{"compound": "IrPdNi2Si4", "space_group": "Pm", "method": "PET-OMat-S (machine-learned potential)", "G_VRH [GPa]": 72.86, "modulus of elasticity (Hill average) [GPa]": 191.2}
{"compound": "CdSb2", "space_group": "Pna21", "method": "vdW-DF-C09", "G_VRH [GPa]": 14.55, "modulus of elasticity (Hill average) [GPa]": 39.22, "ν_VRH": 0.348, "longitudinal wave velocity of the polycrystalline aggregate [km s⁻¹]": 3.333, "transverse wave speed c_T in a polycrystalline solid [km s⁻¹]": 1.609}
{"compound": "CdHg7S6Te2", "space_group": "P3m1", "method": "Stillinger-Weber (force field)", "G_VRH [GPa]": 20.61, "modulus of elasticity (Hill average) [GPa]": 55.38, "elastic tensor component C11 [GPa]": 85.00, "elastic tensor component C12 [GPa]": 45.39, "elastic tensor component C13 [GPa]": 43.46, "elastic tensor component C33 [GPa]": 96.02}
{"compound": "HgPdSi2", "space_group": "Cmcm", "method": "PET-OMat-S (machine-learned potential)", "G_VRH [GPa]": 9.32, "modulus of elasticity (Hill average) [GPa]": 27.00, "ν_VRH": 0.448, "longitudinal wave velocity of the polycrystalline aggregate [km s⁻¹]": 3.431, "transverse wave speed c_T in a polycrystalline solid [km s⁻¹]": 1.051, "Debye temperature Θ_D from the average sound velocity [K]": 136.4}
{"compound": "MoRu2Al", "space_group": "Fm-3m", "method": "PET-MAD-S 1.6 (machine-learned potential)", "G_VRH [GPa]": 86.28, "modulus of elasticity (Hill average) [GPa]": 228.9, "elastic tensor component C11 [GPa]": 324.1, "elastic tensor component C12 [GPa]": 167.8, "elastic tensor component C44 [GPa]": 92.13, "ν_VRH": 0.327}
{"compound": "AgCrSSe", "space_group": "R3m", "method": "MACE-MPA-0 (machine-learned potential)", "G_VRH [GPa]": 22.37, "modulus of elasticity (Hill average) [GPa]": 60.60, "elastic tensor component C11 [GPa]": 92.94, "elastic tensor component C12 [GPa]": 43.91, "elastic tensor component C13 [GPa]": 57.68, "elastic tensor component C33 [GPa]": 139.6}
{"compound": "MgZnSi2Sb4", "space_group": "I-4", "method": "MACE-MPA-0 (machine-learned potential)", "G_VRH [GPa]": 15.79, "modulus of elasticity (Hill average) [GPa]": 42.57, "elastic tensor component C11 [GPa]": 60.18, "elastic tensor component C12 [GPa]": 40.85, "elastic tensor component C13 [GPa]": 40.02, "elastic tensor component C33 [GPa]": 58.42}
{"compound": "LaPtIn", "space_group": "P-62m", "method": "MACE-MPA-0 (machine-learned potential)", "G_VRH [GPa]": 34.38, "modulus of elasticity (Hill average) [GPa]": 90.51, "elastic tensor component C11 [GPa]": 127.0, "elastic tensor component C12 [GPa]": 52.46, "elastic tensor component C13 [GPa]": 69.65, "elastic tensor component C33 [GPa]": 102.8}
{"compound": "B2 RuAl", "method": "SevenNet-0 (machine-learned potential)", "G_VRH [GPa]": 57.55, "modulus of elasticity (Hill average) [GPa]": 155.8, "elastic tensor component C11 [GPa]": 241.2, "elastic tensor component C12 [GPa]": 144.9, "elastic tensor component C44 [GPa]": 64.84, "ν_VRH": 0.353, "lab value": "shear modulus 106 GPa (polycrystal, experimental column of Table 8), Young's modulus 267 GPa (B2), Poisson's ratio 0.28 (polycrystal, experimental column of Table 8)"}
{"compound": "Zn4SnSiO8", "space_group": "F-43m", "method": "SevenNet-0+D3(BJ) (machine-learned potential)", "G_VRH [GPa]": 42.81, "modulus of elasticity (Hill average) [GPa]": 118.3, "elastic tensor component C11 [GPa]": 202.9, "elastic tensor component C12 [GPa]": 149.4, "elastic tensor component C44 [GPa]": 58.69, "ν_VRH": 0.382}
{"compound": "Ag2CuSn", "space_group": "Pm", "method": "PET-MAD-S 1.6 (machine-learned potential)", "G_VRH [GPa]": 20.71, "modulus of elasticity (Hill average) [GPa]": 57.60}
{"compound": "GaAs", "space_group": "P63/mmc", "method": "PET-OMat-S (machine-learned potential)", "G_VRH [GPa]": 11.59, "modulus of elasticity (Hill average) [GPa]": 33.04, "energy difference ΔE with respect to the wurtzite phase [meV/atom]": 328.2, "lab value": "GaAs (F-43m): shear modulus 47 GPa (polycrystal, 298 K); GaAs (zincblende, F-43m): Young's modulus 120.4 GPa (isotropic polycrystal average)"}
{"compound": "ordered Si0.5Ge0.5", "space_group": "I-4m2", "method": "PET-MAD-S 1.6 (machine-learned potential)", "G_VRH [GPa]": 47.51, "modulus of elasticity (Hill average) [GPa]": 118.2, "elastic tensor component C11 [GPa]": 147.0, "elastic tensor component C12 [GPa]": 30.46, "elastic tensor component C13 [GPa]": 53.29, "elastic tensor component C33 [GPa]": 122.4}
{"compound": "Ba3HfPb2O9", "space_group": "P4/mmm", "method": "MACE-MPA-0 (machine-learned potential)", "G_VRH [GPa]": 65.30, "modulus of elasticity (Hill average) [GPa]": 165.3, "ν_VRH": 0.266, "longitudinal wave velocity of the polycrystalline aggregate [km s⁻¹]": 5.056, "transverse wave speed c_T in a polycrystalline solid [km s⁻¹]": 2.855, "Debye temperature Θ_D from the average sound velocity [K]": 376.2}
{"compound": "In3AlN3Sb", "space_group": "Pmm2", "method": "PET-OMAD-S (machine-learned potential)", "G_VRH [GPa]": 37.43, "modulus of elasticity (Hill average) [GPa]": 99.73}
{"compound": "CdZnSSe", "space_group": "Pmm2", "method": "r²SCAN", "G_VRH [GPa]": 22.80, "modulus of elasticity (Hill average) [GPa]": 61.11, "ν_VRH": 0.340, "longitudinal wave velocity of the polycrystalline aggregate [km s⁻¹]": 4.322, "transverse wave speed c_T in a polycrystalline solid [km s⁻¹]": 2.128}
{"compound": "AuPd", "space_group": "P4/mmm", "system": "in the unit cell of AuCu", "method": "MACE-MPA-0 (machine-learned potential)", "G_VRH [GPa]": 52.05, "modulus of elasticity (Hill average) [GPa]": 146.1, "elastic tensor component C11 [GPa]": 285.8, "elastic tensor component C12 [GPa]": 218.9, "elastic tensor component C13 [GPa]": 271.9, "elastic tensor component C33 [GPa]": 313.9}
{"compound": "ordered GaAs0.75Sb0.25", "space_group": "Pmm2", "method": "GFN1-xTB (tight binding)", "G_VRH [GPa]": 26.93, "modulus of elasticity (Hill average) [GPa]": 69.69, "ν_VRH": 0.294, "empirical-model Hv [GPa]": 4.066, "longitudinal wave velocity of the polycrystalline aggregate [km s⁻¹]": 4.241, "transverse wave speed c_T in a polycrystalline solid [km s⁻¹]": 2.290}
{"compound": "PtFeCo3Ni3", "space_group": "P4mm", "method": "MACE-MPA-0 (machine-learned potential)", "G_VRH [GPa]": 97.61, "modulus of elasticity (Hill average) [GPa]": 252.1, "elastic tensor component C11 [GPa]": 286.1, "elastic tensor component C12 [GPa]": 150.4, "elastic tensor component C13 [GPa]": 163.0, "elastic tensor component C33 [GPa]": 286.6}
{"compound": "CaMgGe", "space_group": "F-43m", "method": "PBEsol", "G_VRH [GPa]": 30.91, "modulus of elasticity (Hill average) [GPa]": 75.31, "elastic tensor component C11 [GPa]": 98.71, "elastic tensor component C12 [GPa]": 17.45, "elastic tensor component C44 [GPa]": 25.72}
{"compound": "InGa4As2Sb3", "space_group": "R3m", "method": "PET-OMat-S (machine-learned potential)", "G_VRH [GPa]": 28.33, "modulus of elasticity (Hill average) [GPa]": 70.84, "elastic tensor component C11 [GPa]": 89.79, "elastic tensor component C12 [GPa]": 29.13, "elastic tensor component C13 [GPa]": 22.45, "elastic tensor component C33 [GPa]": 97.64}
{"compound": "KIrMnAs2", "space_group": "I-4m2", "method": "PET-OMat-S (machine-learned potential)", "G_VRH [GPa]": 19.95, "modulus of elasticity (Hill average) [GPa]": 51.05, "elastic tensor component C11 [GPa]": 72.04, "elastic tensor component C12 [GPa]": 20.98, "elastic tensor component C13 [GPa]": 30.43, "elastic tensor component C33 [GPa]": 44.65}
{"compound": "Fe3Sn", "space_group": "Fm-3m", "method": "MACE-MPA-0 (machine-learned potential)", "G_VRH [GPa]": 50.46, "modulus of elasticity (Hill average) [GPa]": 137.1, "elastic tensor component C11 [GPa]": 191.0, "elastic tensor component C12 [GPa]": 146.0, "elastic tensor component C44 [GPa]": 85.91, "ν_VRH": 0.358}
{"compound": "BaIn2", "space_group": "P4/nmm", "method": "PBEsol", "remark": "doubtful", "G_VRH [GPa]": 18.13, "modulus of elasticity (Hill average) [GPa]": 44.64, "elastic tensor component C11 [GPa]": 51.43, "elastic tensor component C12 [GPa]": 8.73, "elastic tensor component C13 [GPa]": 19.11, "elastic tensor component C33 [GPa]": 54.49}